Calculated properties

| Compound | Space group | System | Functional | Remark | Result | experiment |
|---|---|---|---|---|---|---|
| spinel manganese gallate | - | -3% uniaxial strain along [110] | PBEsol | - | electron effective mass 0.27 m_0 | - |
| Sn5InY2 | I4/mmm, no. 139 | - | PBE | - | electronic DOS in a window of about ±0.2 eV centered on the Fermi energy 0.504 states/eV per atom; Hill shear modulus 19.23 GPa; Hill-averaged Young's modulus 51.89 GPa; elastic stiffness coefficient c11 89.48 GPa; elastic stiffness coefficient c12 31.44 GPa; elastic stiffness coefficient c13 49.90 GPa | - |
| Mo3Nb | Cmmm, no. 65 | +1% uniaxial strain along [010] | r²SCAN | - | volume 16 Å3/atom | - |
| NiTlMg3O6 | R-3c, no. 167 | - | r²SCAN | - | maximum local spin moment 1.020 μB | - |
| InSc2N3 | Immm, no. 71 | - | LDA | - | formation enthalpy -1.7 eV per atom | - |
| ZnMn | Pm-3m, no. 221 | - | r²SCAN | - | electronic DOS in a window of about ±0.2 eV centered on the Fermi energy 0.500 states/eV per atom; average Fermi velocity 5.856 10⁵ m/s; spin polarization near the Fermi level -44.80 %; maximum local spin moment 3.711 μB | Mn0.50Zn0.50 (alloy, β1, CsCl type, Pm-3m): ordered moment 3.4 μB (for Mn, canted, total Mn moment, neutron diffraction) |
| ScIn5N6 | P31m, no. 157 | - | PBEsol | - | Hill shear modulus 50.41 GPa; Hill-averaged Young's modulus 134.8 GPa; elastic stiffness coefficient c11 212.2 GPa; elastic stiffness coefficient c12 111.7 GPa; elastic stiffness coefficient c13 97.09 GPa | - |
| Ti2IrCo2Al | Amm2 | +0.75% biaxial strain in the (100) plane | vdW-DF-cx | - | volume 13 Å3/atom | - |
| CdSiN2 | R3m, no. 160 | - | PBE | - | volume 13 Å3/atom | - |
| SnZrSr2O6 | P4/mmm, no. 123 | at 6 GPa | PBE | - | computed VBM–CBM gap 2.8 eV | - |
| Al3PSb2 | Imm2, no. 44 | - | LDA | - | computed VBM–CBM gap 0.8 eV | - |
| β-SnF2 | P212121 | +2% uniaxial strain along [100], other dimensions held | HSE06@PBE | - | computed VBM–CBM gap 4.2 eV | - |
| GeSiCSn | Cm, no. 8 | - | PET-OMat-S (machine-learned potential) | - | volume 19 Å3/atom | - |
| AlGe2TaO6 | P4/mmm, no. 123 | at 10 GPa | HSE06@PBE | - | computed VBM–CBM gap 2.3 eV | - |
| Pb2ScSbO6 | P4/mmm, no. 123 | -1% uniaxial strain along [110] | optB88-vdW | - | harmonic average of the effective mass of holes over crystal directions 0.584 m_0 | - |
| Pb3Zn2S3Se2 | Cm | - | r²SCAN | - | computed VBM–CBM gap 1.5 eV | - |
| Sn5Ge7Si4 | P3m1 | - | PBE | doubtful: it includes the strain energy of another functional's geometry | formation enthalpy 0.1 eV per atom | - |
| Ru2CsO6 | Fd-3m, no. 227 | - | TPSS | doubtful: it includes the strain energy of another functional's geometry | formation enthalpy -1.1 eV per atom | - |
| Zr3HfSe8 | P-3m1, no. 164 | +1.5% biaxial strain in the (0001) plane | PBE+D3(BJ) | - | strain energy 4.392 meV per atom; average in-plane normal stress (+ tensile, − compressive) 1.919 GPa | - |
| cubic BaZrO3 | Pm-3m | +1.5% biaxial strain in the (001) plane | HSE06 | - | computed VBM–CBM gap 4.5 eV | unstrained BaZrO3 (perovskite, Pm-3m): band gap 5.0 eV (powder, optical spectroscopy) |
| HfVTiN3 | P3m1 | on the lattice of HfZrTiN3 | PBEsol | - | mean NN distance 2.195 Å; ⟨d⟩ from the V site to its 6 NNs 2.183 Å | - |
| AlSc4N5 | C2/m, no. 12 | - | LAK | doubtful: it includes the strain energy of another functional's geometry | formation enthalpy -1.9 eV per atom | - |
| InGa5P3Sb3 | Cm | - | PBEsol | - | crystallographic density Dx 5.118 g/cm³; mean NN distance 2.447 Å; a-axis length 15.39 Å; cell length b 4.125 Å; lattice parameter c 9.789 Å; conventional unit cell angle β 105.7 degrees | - |
| Co3Ni4Cu | P2/m | - | revTPSS | - | net spin moment 1.0 Bohr magnetons per atom | - |